Simulation summary

Li3NO4 (Pnma)
functional: HSE06@PBE
calculated smallest direct gap: 7.477 eV

BaCdSe2 (R-3m), at 6 GPa
functional: HSE06@PBE
calculated smallest direct gap: 2.270 eV

Ga2AlN3 (P3m1), P3m1 order with 33% unlike pairs
functional: DFT-PBE
calculated smallest direct gap: 2.471 eV
experimental value: Ga2AlN3 (alloy, P63mc): band gap = 4.09 eV (film, photoluminescence peak)

BaCaZr2O6 (P4/mmm), at 5 GPa
functional: DFT-PBE
calculated smallest direct gap: 3.566 eV

Ga3AlPAs3 (Amm2), +1.6% uniaxial strain along [010], other dimensions held
functional: DFT (LDA)
calculated smallest direct gap: 0.748 eV

Ge3N4 (I-43d)
functional: rev-vdW-DF2
calculated smallest direct gap: 1.798 eV

ordered ZrS1.25Se0.75, ultrathin sheet, biaxial in-plane strain ε = +1.6%
functional: GFN1-xTB (tight binding)
calculated smallest direct gap: 0.843 eV

ordered Cd0.8Hg0.2Se (P3m1), -1.2% (0001) biaxial strain
functional: DFT-r2SCAN
calculated smallest direct gap: 0.344 eV

wurtzite SiGe (P63mc)
functional: HSE03
calculated smallest direct gap: 0.871 eV

wurtzite AlSb
functional: HSE03
calculated smallest direct gap: 1.418 eV
experimental value: AlSb (zincblende, F-43m): smallest direct gap = 2.39 eV (at zone centre, extrapolated to 0 K)

HfWO5 (Pmn21), at 2.5 GPa
functional: PBE0@PBE
calculated smallest direct gap: 3.224 eV

wurtzite InP
functional: HSE06+D3(BJ)
calculated smallest direct gap: 1.281 eV
experimental value: InP (P63mc): band gap = 1.42 eV (nanostructure, 300 K, photoluminescence)

ScB2N3 (Amm2), using the AlB2N3 cell parameters
functional: DFT-HSE06
calculated smallest direct gap: 1.986 eV

Cd3ZnTe4 (P3m1)
functional: HSE06@PBE
calculated smallest direct gap: 1.318 eV

NaZnF3 (Cmcm), at 16 GPa
functional: RPBE+U
calculated smallest direct gap: 6.021 eV

In2Al8P5Sb5 (Cm), under uniaxial strain of +1.5% in the [010] direction
functional: mBJ
calculated smallest direct gap: 1.133 eV

CdH2O2 (P-3m1), +1.5% uniaxial strain along [11-20]
functional: HSE06@PBE
calculated smallest direct gap: 3.715 eV

TiGeO4 (Pnc2)
functional: TASK
calculated smallest direct gap: 3.577 eV

GeSi3O8 (P2/m), -3.6% uniaxial strain along [100]
functional: DFT-PBE
calculated smallest direct gap: 3.620 eV

ordered MoSe0.5Te1.5 (P3m1), +1.5% biaxial (0001) strain at constant perpendicular cell length
functional: DFT (LDA)
calculated smallest direct gap: 0.719 eV

ordered Hf0.25Zr0.75O2 (P-4m2)
functional: HSE06@PBE
calculated smallest direct gap: 6.148 eV

Pb2BiNbO6 (Pmm2)
functional: HSE06@PBE
calculated smallest direct gap: 2.624 eV

Pb2ZrTiO6 (Pmm2), at 10 GPa
functional: DFT-r2SCAN
calculated smallest direct gap: 2.709 eV

ferroelectric LiTaO3 (R3c), +1% (0001) biaxial strain
functional: PBE0@PBE
calculated smallest direct gap: 6.247 eV
experimental value: unstrained LiTaO3 (R3c): smallest direct gap = 4.9 eV (298 K)